Calculated properties

Q: What does SCAN give for In4Ga2P3As3 (Cm) (under biaxial strain of -1.5% in the (001) plane)?
A: The electron effective mass is 0.06 m_e.

Task: estimate the HSE06+D3(BJ) result for InGa3Se4 (P3m1).
Answer: computed smallest direct gap 1.380 eV

Q: What does DFT-PBE give for Ni6InSi6 (P6/mmm)?
A: The largest spin moment on one atom is 0.000 μB.

Q: What does DFT-PBEsol give for InGa2P3 (Imm2) (at a pressure of 4 GPa) (remark: without LO-TO splitting)?
A: The highest zone-center phonon is 398 cm-1.

Experiment gives Cu2MnSnS4 (I-42m) an ordered moment of 4.28 μB (single crystal, for Mn, 2 K, single-crystal neutron diffraction).
Task: estimate the DFT-PBE result for kesterite-type Cu2MnSnS4.
Answer: largest spin moment on one atom 4.036 μB

Q: What does DFT-PBEsol give for Ge5Si7 (P3m1)?
A: The computed smallest direct gap is 0.651 eV.

Q: What does DFT-PBE give for GaAlSe3 (R-3c) (remark: doubtful: it includes the strain energy of another functional's geometry)?
A: The formation energy is -0.50 eV/atom.

Task: estimate the MACE-MPA-0 (machine-learned potential) result for FeAl2B6 (R-3m).
Answer: volume 8.2 Å³/atom